First-principles data

[optB88-vdW] hexagonal I₂InP₂V [P-6m2, no. 187]: calculated band gap = 0.00 eV
[r²SCAN+D3(BJ)] rhombohedral AgAl [R-3m, no. 166]: density of states within about 0.2 eV of the Fermi level = 0.314 states/eV per atom, mean Fermi velocity = 9.637 10⁵ m/s
[DFT (PBEsol)] AlBP2 [P-4m2] (remark: without LO-TO splitting): top optical phonon = 666 cm-1
[PBE+D3] MgZn2Se3 [Imm2]: mean electron mass = 0.13 m_e
[PBE+U] trigonal Cr₃LiLuO₈ [P3m1, no. 156]: net moment = 0.46 μB/atom
[DFT (PBE)] orthorhombic ClTl [Cmcm, no. 63]: hole mass (harmonic mean over directions) = 0.461 m_e; vs measured: ClTl (Pm-3m): hole mass = 0.98 m_e (along perpendicular to [100], polaron mass, X point, perpendicular to 100, cyclotron resonance)
[GFN1-xTB (tight binding)] Mo3ReS5Se3 [Cm], +2.4% biaxial strain in the (100) plane: density of states within about 0.4 eV of the Fermi level = 0.254 states/eV per atom
[rev-vdW-DF2] trigonal HfMoSTe₃ [P3m1, no. 156]: density of states within about 0.2 eV of the Fermi level = 0.348 states/eV per atom
[DFT (r2SCAN)] cubic In [Pm-3m, no. 221]: density of states within about 0.2 eV of the Fermi level = 0.520 states/eV per atom
[AM05] tetragonal MgO₄Sn₂Zn [P4mm, no. 99] (remark: doubtful: it includes the strain energy of another functional's geometry): energy of formation = -1.48 eV/atom
[DFT (PBE)] Ge2SiN4 [P21/m], -2.4% biaxial strain in the (010) plane (remark: doubtful): energy relative to the unstrained cell = 20.41 meV/atom
[DFT (PBEsol)] rhombohedral MgN₂Si [R3m, no. 160] (remark: without LO-TO splitting): top optical phonon = 1045 cm-1; vs measured: MgN2Si (wurtzite-derived orthorhombic, Pna21): highest zone-centre phonon = 1026 cm⁻¹ (powder, Raman)
[DFT (PBE)] rhombohedral Al₃As₄In₄P₃ [R3m, no. 160]: volume = 25.7 Å³/atom
[PBE+D3(BJ)] trigonal NbSTe [P-3m1, no. 164]: volume = 21.6 Å³/atom
[DFT (PBEsol)] trigonal GaInP₂ [P3m1, no. 156]: volume = 22.7 Å³/atom
[PBE+D3(BJ)] trigonal HfPtSe₆V [P3m1, no. 156], +2% biaxial strain in the (11-20) plane: net moment = 0.13 μB/atom